Calculated properties

| Compound | Space group | System | Functional | Result | observed |
|---|---|---|---|---|---|
| monoclinic La5AsS4 | C2/m, monoclinic | - | r²SCAN+rVV10 | bulk modulus B_0 83 GPa | - |
| monoclinic cobalt thiocyanate | C2/m, monoclinic | - | r²SCAN+U+rVV10 | maximum local moment m_max 2.48 Bohr magnetons; μ_0M_s 0.00 T; energetic preference for ferromagnetism over the lowest-lying alternative ordering -3 meV per magnetic atom | ordered moment = 3.02 μB (for Co, at 1.5 K, by neutron diffraction, on a powder) |
| PbSnTe2 | R-3m | - | HSE06 with spin-orbit coupling where it matters, averaged at 300 K, over all directions | avg. m_h* at the HSE06 level 0.04 m0 | Pb0.50Sn0.50Te (alloy): hole mass = 0.385 m_e (4.5e+20 carriers per cm³, 77 K, electric susceptibility mass, p-type, infrared reflectivity) |
| tetragonal pentaniobium trisilicide(4 1 1) | I4/mcm, tetragonal | - | r2SCAN | work function φ 4.04 eV | - |
| pyrite-type palladium diarsenide | - | - | r2SCAN | net magnetization 0.00 Bohr magnetons per atom | - |
| tetragonal Li2InAlS4 | I-4, tetragonal | - | r²SCAN+rVV10 | ρ 2.81 g/cm3; decomposition energy ΔE_d (compound minus competing phases) 1 meV/atom; cohesion energy 4.04 eV/atom | - |
| orthorhombic Ti3Sn7O20 | Cmmm, orthorhombic | - | r2SCAN | elongation of the Wulff polyhedron 1.343; equilibrium morphology flatness 1.06; percentage of total facet area from the dominant form in the equilibrium morphology 37 %; weighted surface energy γ̄ (Wulff shape) 1.27 J m⁻²; 5 nm particle formation energy -2.154 eV/atom; equilibrium morphology sphericity 0.90 | - |
| tetragonal Hf2Zn3Al3 | P4mm, tetragonal | - | r2SCAN | ΔE_f -0.39 eV/atom | Hf2Zn3Al3 (alloy, Pm-3m): formation enthalpy = -360.8 kJ/mol, or -0.4674 eV/atom (300 K, direct drop calorimetry) |
| MgHgO2 | R-3m | - | r²SCANh | calculated band gap 3.13 eV | - |
| tetragonal LiRhIn4 | I4/mcm, tetragonal | - | r²SCAN+rVV10 | elongation of the Wulff polyhedron 1; equilibrium morphology flatness 1.09; percentage of total facet area from the dominant form in the equilibrium morphology 32 %; weighted surface energy γ̄ (Wulff shape) 0.90 J m⁻²; 5 nm particle formation energy -0.197 eV/atom; equilibrium morphology sphericity 0.97 | - |
| AlB2-type ZrB2 | P6/mmm | - | r2SCAN | shear elastic modulus 239 GPa; E-modulus 540 GPa | shear modulus = 220 GPa (ceramic, >95% dense), Young's modulus = 525 GPa (298 K, polycrystalline average from measured single-crystal constants) |
| cubic LiPd2Al | Fm-3m, cubic | - | r2SCAN | ΔE_f -0.81 eV/atom | - |
| AgZnAl2 | R3m | - | r2SCAN | bulk modulus B_0 98 GPa | - |
| triclinic Zn12Ge5O21(SO3) | P1, triclinic | (1 0 -1) facet | r2SCAN | E_surf 0.91 J m⁻² | - |
| trigonal Bi4As2Te3(0001) | P-3m1, trigonal | - | r²SCAN+rVV10 | ionization energy 5.26 eV | - |
| monoclinic Zr6As2O | C2/m, monoclinic | interstitial F atom | r2SCAN | E_b of one added F atom 3.73 eV; relaxation volume of one F interstitial 3.0 Å³; change in total magnetic moment of the cell on adding one F atom 0.00 Bohr magnetons | - |
| monoclinic Ni7Si3 | C2/m, monoclinic | - | r²SCAN+rVV10 | minimum site-exchange energy of two unlike atoms 1.38 eV | - |
| hexagonal Mn3Ga9Ge | P63/mmc, hexagonal | - | r2SCAN | ρ 7.04 g/cm3; decomposition energy ΔE_d (compound minus competing phases) 119 meV/atom; cohesion energy 3.03 eV/atom; DOS at the Fermi level 0.40 per eV per atom | - |
| trigonal MgZrN2 | P3m1, trigonal | - | r²SCAN, harmonic | softest optical mode frequency at the Γ point (r2SCAN, negative for an unstable mode) 152 cm-1; highest zone-centre mode frequency from r²SCAN, neglecting LO–TO splitting 675 cm-1; lowest r2SCAN phonon frequency at zone-boundary points q = G/2 (negative if imaginary) 55 cm-1; largest imaginary phonon frequency (r2SCAN, given as negative, 0 if none) 0 cm-1; maximum phonon frequency (r2SCAN) 751 cm-1; mean phonon wavenumber at the r²SCAN level 380 cm-1 | - |
| orthorhombic CaCdSb2 | Pnma, orthorhombic | neutral Cd vacancy | r²SCAN+rVV10 | total magnetic moment difference (cell with one vacancy minus perfect cell) 0.00 Bohr magnetons | - |
| AgIn2 | Fm-3m | (111) surface | r2SCAN | work function φ 4.09 eV | - |
| GdTaO4 | P2/c | - | HSE06 | calculated band gap 5.67 eV | - |
| tetragonal strontium molybdate | - | - | r2SCAN | separation between the self-trapped electron level and the bottom of the conduction band 1.76 eV; stabilization energy due to electron self-trapping 0.75 eV | - |
| Sr3Pd2Cu | Pnma | (201) surface | r2SCAN | E_surf 0.61 J m⁻² | - |